Computed values

compound  space group  case  functional  bulk modulus K [GPa]  experiment
InCoZr  Pmma, no. 51  -  r²SCAN+rVV10  119  -
GeSbTe₃  R3̄, no. 148  -  r²SCAN+rVV10  25  -
AlGa₂As₃  I4̄m2, no. 119  -  r²SCAN+rVV10  76  -
Mg8V5O16  C2/m  -  r²SCAN+U  150  -
CdIn4P4S  R3m  -  r²SCAN+rVV10  69  -
IrLaSiN  P4/nmm, no. 129  -  r2SCAN  175  -
GaIr₂  Pnma, no. 62  -  r2SCAN  278  -
Ta₂Ti₃C₄  C2/m, no. 12  -  r2SCAN  234  -
double perovskite MnNiNd₂O₆  -  -  r²SCAN+U  176  -
YPtAl  Pnma  -  r2SCAN  121  -
Al₅Cu₃Sr  Pnma, no. 62  -  r2SCAN  88  -
WInO₄  P1̄, no. 2  -  r²SCAN+rVV10  193  -
Tl2Cu2SnTe4  Fmm2  -  r²SCAN+rVV10  33  -
wurtz-stannite CdAg₂SiS₄  -  -  r²SCAN+rVV10  64  -
hexagonal vanadium disilicide  -  -  r²SCAN+rVV10  191  bulk modulus 167.2 GPa (single crystal, Hill average of measured single-crystal elastic constants)
Pb₂B₂O₅  P1, no. 1  -  r2SCAN  51  -
TcPb₃₁Se₃₂  I4/mmm, no. 139  -  r²SCAN+rVV10  54  -
Ir₂TaMg  I4/mmm, no. 139  -  r2SCAN  241  -
rutile-type rhodium dioxide  -  -  r2SCAN  256  -
Hf5N4  P-3m1  no spin  r2SCAN  245  -
manganostibite (Mn₇SbO₁₂As)  -  -  r²SCAN+U  135  -
In7GaSb8  F-43m  -  r²SCAN+rVV10  47  -
Co₂MoTa₃  Fmm2, no. 42  -  r2SCAN  247  -
Mg4Al3  P6/mmm  -  r2SCAN  55  -